Simulation summary

Task: estimate the LDA result for Ga5NSb4 (Imm2) (remark: doubtful: it includes the strain energy of another functional's geometry).
Answer: enthalpy of formation -0.09 eV atom⁻¹

Q: What does PBEsol give for B20 CrGe ((001) biaxial strain, ε = -3%)?
A: The D(E) averaged from about 0.2 eV below to about 0.2 eV above EF is 0.927 states/eV per atom, the spin polarization around the Fermi energy is 28.18 %, the maximum site-projected spin moment is 0.710 Bohr magnetons, the strain energy Es is 28.11 meV/atom and the ⟨σ∥⟩ (tension positive) is -11.84 GPa.

Task: estimate the r2SCAN result for VAu6Zn (#123).
Answer: D(E) averaged from about 0.4 eV below to about 0.4 eV above EF 0.554 states/eV per atom and maximum site-projected spin moment 2.646 Bohr magnetons

Task: estimate the optB88-vdW result for Y6ScInN8 (#12).
Answer: electron effective mass 0.27 mₑ

Task: estimate the PET-OMAD-S (machine-learned potential) result for ZrTa3Si2C6 (#156).
Answer: V/N 13.1 Å³ per atom

Q: What does r2SCAN give for Ti4InO3 (P63/mmc)?
A: The D(E) averaged from about 0.4 eV below to about 0.4 eV above EF is 0.554 states/eV per atom, the Voigt–Reuss–Hill shear modulus is 86.29 GPa, the VRH Young's modulus is 223.0 GPa, the second-order elastic constant C11 is 270.2 GPa, the second-order elastic constant C12 is 124.1 GPa and the second-order elastic constant C13 is 136.4 GPa.

Task: estimate the PBEsol result for Sc2NAs (#166) (remark: without LO-TO splitting).
Answer: highest-frequency Γ mode without LO–TO splitting 444 cm^-1

Q: What does HSE06 give for Sc4ZrN5 (#87)?
A: The computed band gap is 0.00 eV.

Task: estimate the HSE06 result for Mg3Hg3Se4Te2 (#156).
Answer: electron effective mass 0.08 mₑ

Q: What does HSE06 give for CrH3 (#221)?
A: The D(E) averaged from about 0.2 eV below to about 0.2 eV above EF is 0.086 states/eV per atom, the spin polarization around the Fermi energy is -47.81 % and the maximum site-projected spin moment is 2.989 Bohr magnetons.

Task: estimate the HSE06 result for Mn3B (#121).
Answer: computed band gap 0.00 eV

Q: What does r2SCAN give for Ag7Ni (#12)?
A: The density is 10.30 g/cm³, the average nearest-neighbor distance is 2.756 Å, the a-axis lattice constant is 9.550 Å, the b-axis length is 2.880 Å, the c lattice constant is 9.764 Å and the conventional unit-cell parameter β is 102.3 deg.

Q: What does vdW-DF-cx give for ZrTiPd2Si2 (P-4m2)?
A: The harmonic mean of the directional hole effective masses is 0.759 mₑ.

Task: estimate the optPBE-vdW result for Co2PdPtNi8 (#12).
Answer: D(E) averaged from about 0.4 eV below to about 0.4 eV above EF 1.386 states/eV per atom, spin polarization around the Fermi energy -64.92 % and maximum site-projected spin moment 1.737 Bohr magnetons

Q: What does r2SCAN give for FeCoSe3 (#36) (remark: doubtful: it includes the strain energy of another functional's geometry)?
A: The enthalpy of formation is -0.23 eV atom⁻¹.

Task: estimate the r2SCAN result for Al4GaN5 (#119).
Answer: electron effective mass 0.38 mₑ

Q: What does PBEsol give for Cd6TiO8 (#225) (under 4 GPa) (remark: doubtful: the gap is so narrow that the bands may be inverted)?
A: The electron effective mass is 0.20 mₑ.

Task: estimate the rev-vdW-DF2 result for cubic GeTe (#225).
Answer: V/N 26.8 Å³ per atom
Experiment gives it a volume of 27.16 Å³/atom (diffraction).

Q: What does PBEsol give for CrGeO4 (#113)?
A: The V/N is 9.4 Å³ per atom.

Q: What does PBEsol give for Y3As4 (#220)?
A: The D(E) averaged from about 0.4 eV below to about 0.4 eV above EF is 0.626 states/eV per atom.

Task: estimate the PBEsol result for AmI2 (P21/c).
Answer: minimum optical phonon frequency ω_min at the Γ point (imaginary modes negative) 31.18 cm^-1

Q: What does SevenNet-l3i5 (machine-learned potential) give for Sr2PtNiO6 (#148) ((11-20) biaxial strain, ε = -1.5%)?
A: The strain energy Es is 2.617 meV/atom and the ⟨σ∥⟩ (tension positive) is -2.247 GPa.

Task: estimate the r2SCAN result for Li4UO5 (I4/m) (+1.5% biaxial strain in the (001) plane).
Answer: strain energy Es 2.083 meV/atom and ⟨σ∥⟩ (tension positive) 2.141 GPa

Task: estimate the r2SCAN result for L21 MnCo2Si (+2% (111) biaxial strain, out-of-plane dimension fixed).
Answer: net magnetization 1.25 Bohr magnetons per atom
Experimentally, unstrained MnCo2Si (full-Heusler, Fm-3m) has a saturation moment per atom of 1.27 μB (bulk).